Calculated properties

Li$_{4}$W$_{5}$Ta [Cmmm, No. 65] by r²SCAN => average distance d$_{avg}$ from W to the 8 nearest atoms 2.740 Å
SnHgAgCuSe$_{4}$ [I-4, No. 82] by HSE => electron effective mass m* 0.04 m0
ThCa$_{2}$TeS$_{3}$ [Amm2, No. 38] by r²SCAN => volume 29.0 Å³ per atom
lithium metavanadate [Cm, No. 8] by r²SCANh => theoretical bandgap energy 3.94 eV [experimental value: LiVO3 (C2/c): band gap 3.1 eV (powder, 295 K, diffuse reflectance)]